Calculated properties

Within SevenNet-0+D3(BJ) (machine-learned potential), a sheet of Sc2O2ClBr [Pmm2] (2 layers) is found to have a cleavage energy of 0.23 J/m².
Within rVV10, MnAl (101) [#123] (thickness t = 12.8 Å) is found to have a magnetic moment of 1.15 μB per atom.
A neutral Te monovacancy (V_Te) (site 2 of 2) in Y8CGe3Te4 [#166] (supercell of 32 atoms) was studied in LDA, where its net spin moment of the cell equals 0.000 μB and its largest spin moment on one atom equals 0.000 μB.
Within r2SCAN, PtNi8 (100) [#139] (thickness t = 3.7 Å) is found to have a surface energy of 2.33 J/m².
Within HSE06, substitutional Hg on the Al site (Hg_Al) (4-fold site) in Al4Hf2NbC6 [#166] (site fraction 1/16) is found to have a density of states within about 0.4 eV of the Fermi level of 0.157 states/eV per atom.
As measured, undoped ZnP2 (beta, monoclinic, P21/c) has a band gap of 1.6 eV (exciton optical spectroscopy). Within HSE12, substitutional Cd on the Zn site (Cd_Zn) (site 1 of 2) in monoclinic ZnP2 (site fraction 1/8) is found to have a calculated widest gap near the Fermi level of 1.603 eV and a calculated gap between filled and empty levels of 1.603 eV.
Within HSE06, beta-PbO2 (100) (thickness t = 5.0 Å) is found to have an ionization energy of 8.73 eV.
Within r2SCAN+SOC, Ta2W5 [#12] (remark: doubtful: it includes the strain energy of another functional's geometry) is found to have a formation energy of -0.09 eV per atom.
ordered Cd0.2Hg0.4Zn0.4Se (010) [#44] (thickness t = 6.3 Å) was studied in HSE06, where its surface energy equals 0.29 J/m².
Within HSE06, LaY4As5 (100) [#12] (thickness t = 11.9 Å) (remark: doubtful: this k-mesh is coarse for a metal) is found to have an ionization energy of 4.23 eV.
Be3HgTe3S [R3m] was studied in HSE06, where its density equals 5.785 g/cm³, its mean distance to the nearest neighbour equals 2.343 Å, its lattice constant a equals 8.031 Å, its lattice constant c equals 9.906 Å, its mean distance from Te to its 4 nearest neighbours equals 2.533 Å and its mean distance from S to its 4 nearest neighbours equals 2.300 Å.
MnTa2S4Se2 [#156] was studied in r2SCAN+rVV10 (remark: not the ground state), where its density of states within about 0.4 eV of the Fermi level equals 0.416 states/eV per atom, its spin polarisation near the Fermi level equals -0.58 % and its largest spin moment on one atom equals 3.357 μB.
Within r2SCAN+rVV10, substitutional Au on the Cu site (Au_Cu) in Ag3CuF8 [#166] (site fraction 1/4) is found to have a net spin moment of the cell of 0.000 μB and a largest spin moment on one atom of 1.089 μB.
Within PBEsol, YTaN2O [#26] is found to have a hole mass (harmonic mean over directions) of 0.892 m_e, a shear modulus (Hill average) of 69.19 GPa, a Young's modulus (Hill average) of 184.1 GPa, a Poisson's ratio (Hill average) of 0.330 and a longitudinal speed of sound in a polycrystal of 5.793 km/s.
In the lab, undoped Cu2ZnSiTe4 (tetragonal, I-42m) shows a band gap of 1.47 eV. Within PBEsol, B substituting for Si in stannite Cu2ZnSiTe4 [I-42m] (1 in 4) is found to have a calculated widest gap near the Fermi level of 0.200 eV and a calculated gap between filled and empty levels of 0.000 eV.
Within r2SCAN, substitutional Rh on the Ir site (Rh_Ir) in FeIr3 [#221] (site fraction 1/24) is found to have a density of states within about 0.4 eV of the Fermi level of 0.861 states/eV per atom, a spin polarisation near the Fermi level of 22.83 %, a net spin moment of the cell of 29.74 μB and a largest spin moment on one atom of 3.284 μB.